DFT results

DFT (r2SCAN) predicts that rhombohedral TlInS₂ (space group No. 166) has a calculated least direct gap of 1.61 eV. When TlInS2 (monoclinic layered, C2/c) is measured, the smallest direct gap is 2.28 eV (300 K, optical measurements).

DFT (r2SCAN) predicts that TiMoPd6 (space group P63/mmc) (remark: the magnetic order is undecided) has a magnetic moment of 0.0 μB per atom.

r2SCAN+rVV10 gives orthorhombic Cs₂Se₂ (space group No. 55) a density of 4.75 g/cm³, an energy above competing phases of -47 meV/atom and a cohesive energy of 2.92 eV/atom.

DFT (r2SCAN) predicts that monoclinic La₂Ti₂SiO₉ (space group No. 12) has an electronic permittivity by r2SCAN of 4.54.

DD-RSH-CAM with spin-orbit coupling predicts that tetragonal Mg₂ZnBeS₄ (space group No. 82) has a calculated excess of the least direct gap over the band gap by DD-RSH-CAM of 0.00 eV.

PBEsol+DMFT at 600 K gives Sr2Mn3As2O2 (space group I4/mmm) (double counting: following, kelvin: 600) a magnetic ions' share of the states at the poorer edge of that gap of 34 %.

DFT (r2SCAN) predicts that rhombohedral Cu₂Cd₃P₁₀ (space group No. 160) has a density of 4.43 g/cm³, an energy above competing phases of 1 meV/atom and a cohesive energy of 3.18 eV/atom.

r2SCAN+rVV10 predicts that monoclinic Ag₂Fe₂Cr₃O₁₃ (space group No. 5) has a largest atomic moment of 3.50 μB, a magnetisation of 0.00 T and a lead of parallel spins over the best other order of -253 meV per magnetic atom.

DFT (r2SCAN) gives hexagonal ScTiC₂ (space group No. 194) (no spin) a volume of 11 Å³ per atom.

DFT (r2SCAN) predicts that monoclinic Hg₃F₇ (space group No. 12) has a formation energy of -1.4 eV per atom.

hybrid DFT (HSE06) predicts that tetragonal BeGa₂SiP₄ (space group No. 121) has a calculated band gap of 2.0 eV.

r2SCAN+rVV10 predicts that tetragonal TiNiAs (space group No. 129) has a magnetic moment of 0.0 μB per atom.

r2SCAN+U gives LiTlMnF6 (space group P312) a largest atomic moment of 4.21 μB, a magnetisation of 0.00 T and a lead of parallel spins over the best other order of -5 meV per magnetic atom.

BEEF-vdW predicts that tetragonal Mg₃Sb₂ (space group No. 115) has a formation energy of -0.4 eV per atom. Experiment gives Mg3Sb2 (hexagonal, P-3m1) a formation enthalpy of -300 kJ/mol (298 K).

hybrid DFT (HSE06) predicts that tetragonal Ga₂Te₅ (space group No. 87) has a calculated least direct gap of 1.70 eV. Experimentally, Ga2Te5 (I4/m) has a smallest direct gap of 1.36 eV (film, optical absorption corrected for scattering).

DFT (r2SCAN) gives hexagonal Pd₃Bi₂ (space group No. 187) a formation energy of -0.2 eV per atom.